crystal, space group, case, theory, remark, result, observed
Ba2B10O17, P-1, based on the r2SCAN crystal structure, G₀W₀@PBE, -, computed energy band gap 8.77 eV, -
Rb3Ti3O(PO4)3(P2O7), Pca21, -, vdW-DF3-opt2, -, volume per atom 13.9 A^3/atom, -
CdI2-type GeI2, P-3m1, -, MS2, -, volume per atom 37.3 A^3/atom, GeI2 (P-6m2): volume 32.94 Å³/atom (diffraction)
orthorhombic barium bromide, Pnma, -, revPBE, -, computed energy band gap 4.61 eV, -
full-Heusler Rh2MnGe, -, -, r²SCAN+D3, -, formation energy per atom -0.60 eV atom⁻¹, -
AlB2-type CrB2, P6/mmm, -, RPBE, -, cell parameter a 2.976 Å; c-axis length 3.081 Å, "a = 2.969, c = 3.066 Å (θ, AlB2 type)"
Pr3Ga3Ge2O10S3, P-62c, -, vdW-DF3-opt2, -, formation energy per atom -2.26 eV atom⁻¹, -
B1 magnesia, -, based on the r2SCAN crystal structure, HSE06 hybrid DFT, on the structure from r²SCAN, electronic part of the relative permittivity (εel) 2.97, electronic permittivity 2.95 (table mostly at 300 K)
Bi12TiO20, I23, -, BLYP, -, formation energy per atom -1.39 eV atom⁻¹, -
zinc-blende CuCl, F-43m, -, DFT (PBEsol), -, electronic part of the relative permittivity (εel) 5.59, electronic permittivity 3.57 (square of refractive index)
zircon-type yttrium arsenate, I41/amd, -, r2SCAN meta-GGA, -, cell parameter a 7.070 Å; c-axis length 6.301 Å, "a = 7.046, c = 6.289 Å (single crystal, single-crystal X-ray diffraction)"
Ti5Si3, P63/mcm, -, PBE0, -, spin moment per Ti atom 0.00 μ_B, -
AlB2-type tantalum diboride, P6/mmm, -, DFT (PBE), -, longitudinal sound speed cl 6.82 km s⁻¹; transverse sound velocity 4.01 km s⁻¹; characteristic Debye temperature Θ 629 K, Debye temperature 545 K
EuCdGeS4, Ama2, -, revPBE+D3, -, formation energy per atom -1.05 eV atom⁻¹, -
brownmillerite-type Sr2Co2O5, Ima2, -, PBE+U, -, magnetization M 0.16 μ_B/atom, -
T′-Nd2CuO4, I4/mmm, -, r²SCAN+U, without LO-TO splitting, highest phonon wavenumber at q = 0 (without LO–TO splitting) 513 cm-1, "highest zone-centre phonon 511 cm⁻¹ (tetragonal T' structure, single crystal, infrared reflectivity)"